[HSE06@PBE] orthorhombic lithium metasilicate (110) surface (space group Cmc2_1, No. 36), 9.2 Å thick layer: computed lowest direct band-gap energy E_dir = 6.378 eV
[PBE0@PBE] tetragonal ordered Ga0.5Al0.5N (100) surface (space group P-4m2, No. 115), 14.1 Å thick layer: computed lowest direct band-gap energy E_dir = 4.283 eV
[HSE03] rutile titanium dioxide (001) surface, 8.8 Å thick layer: computed lowest direct band-gap energy E_dir = 3.842 eV; vs lab value: bulk TiO2 (rutile, P42/mnm): smallest direct gap 3.2 eV
[LDA] rhombohedral ordered Hg0.5Zn0.5Te (space group R3m, No. 160) (remark: doubtful: the gap is so narrow that the bands may be crossed or inverted): computed lowest direct band-gap energy E_dir = 0.118 eV
[r2SCAN+D3(BJ)] monoclinic ordered W0.5Mo0.5S2 (space group Cm, No. 8), two-dimensional crystal, layer count 2: computed lowest direct band-gap energy E_dir = 1.752 eV; vs lab value: bulk W0.5Mo0.5S2 (alloy, P63/mmc): smallest direct gap 1.92 eV (80 K, reflectance)
[HSE06@PBE] B1 lithium chloride: computed lowest direct band-gap energy E_dir = 7.571 eV; vs lab value: band gap 9.5 eV (NaCl structure, approximate value)
[HSE06@PBE] hexagonal boron arsenide (space group P-6m2, No. 187), two-dimensional crystal, layer count 3: computed lowest direct band-gap energy E_dir = 1.068 eV; vs lab value: bulk BAs (F-43m): smallest direct gap 4.12 eV (298 K, ellipsometry)
[PBE] tetragonal scandium tantalate (100) surface (space group I-4m2, No. 119), 7.8 Å thick layer: computed lowest direct band-gap energy E_dir = 3.651 eV
[HSE06] monoclinic Sb2SeTe2 (010) surface (space group C2/m, No. 12), 8.4 Å thick layer: computed lowest direct band-gap energy E_dir = 0.937 eV; vs lab value: bulk Sb2SeTe2 (alloy, R-3m): band gap 0.42 eV (98 K, FTIR)
[LDA] rhombohedral GeSiO3 (space group R-3, No. 148), two-dimensional crystal, 1-layer slab: computed lowest direct band-gap energy E_dir = 4.634 eV
[SCAN] α-titanium nitride iodide, two-dimensional crystal, 1-layer slab (remark: doubtful: the gap is so narrow that the bands may be crossed or inverted): computed lowest direct band-gap energy E_dir = 0.069 eV
[HSE06@PBE] cubic lithium oxide (111) surface (space group Fm-3m, No. 225), 21.4 Å thick layer: computed lowest direct band-gap energy E_dir = 4.321 eV
[HSE06@PBE] orthorhombic Al3P2As (100) surface (space group Pmn2_1, No. 31), 5.9 Å thick layer: computed lowest direct band-gap energy E_dir = 1.258 eV
[HSE06] wurtzite InN (space group P63mc), (10-10) surface, 9.3 Å film: computed lowest direct band-gap energy E_dir = 0.968 eV; vs lab value: bulk InN (P63mc): band gap 0.7 eV (approximate)
[r2SCAN+rVV10] α-vanadium pentoxide (space group Pmmn, No. 59), two-dimensional crystal, layer count 2: computed lowest direct band-gap energy E_dir = 2.438 eV; vs lab value: bulk V2O5 (Pmmn): smallest direct gap 2.3 eV (powder, diffuse reflectance)
[PBE0@PBE] orthorhombic ordered Ga0.2Al0.8P0.6As0.4 (100) surface (space group Imm2, No. 44), 5.9 Å thick layer: computed lowest direct band-gap energy E_dir = 1.862 eV
[r2SCAN+D4] monoclinic BiSbSeTe2 (space group C2/m, No. 12) (remark: doubtful: the gap is so narrow that the bands may be crossed or inverted): computed lowest direct band-gap energy E_dir = 0.055 eV
[HSE06@PBE] Ta3N5, (001) film, about 10 Å thick, with Sb for the outermost Ta: computed lowest direct band-gap energy E_dir = 1.476 eV
[HSE06@PBE] InGa3N4 (space group Cm), (010) surface, 8.2 Å film: computed lowest direct band-gap energy E_dir = 2.265 eV; vs lab value: InGa3N4 (alloy, P63mc): band gap 2.55 eV (film, 105 nm, 295 K, optical transmission)
[LDA] sylvite (potassium chloride), (001) surface, 18.7 Å thick layer: computed lowest direct band-gap energy E_dir = 5.041 eV; vs lab value: bulk KCl (Fm-3m): band gap 8.7 eV
[HSE06@PBE] chalcopyrite AgGaS2 (space group I-42d), (110) surface, 8.2 Å film: computed lowest direct band-gap energy E_dir = 2.945 eV; vs lab value: bulk AgGaS2 (I-42d): band gap 2.58 eV
[r2SCAN+D3(BJ)] trigonal CdGeI6 (space group P312, No. 149), two-dimensional crystal, layer count 4 (remark: doubtful: the gap is so narrow that the bands may be crossed or inverted): computed lowest direct band-gap energy E_dir = 0.160 eV
[HSE06@PBE] monoclinic ordered PbS0.5Te0.5 (010) surface (space group C2/m, No. 12), 11.0 Å thick layer (remark: doubtful: the step to a band edge, which was taken from another method's bands, may not hold here): computed lowest direct band-gap energy E_dir = 0.671 eV
[PBE+D3(BJ)] trigonal Ga2AlBAs4 (11-20) surface (space group P3m1, No. 156), 3.8 Å thick layer: computed lowest direct band-gap energy E_dir = 1.470 eV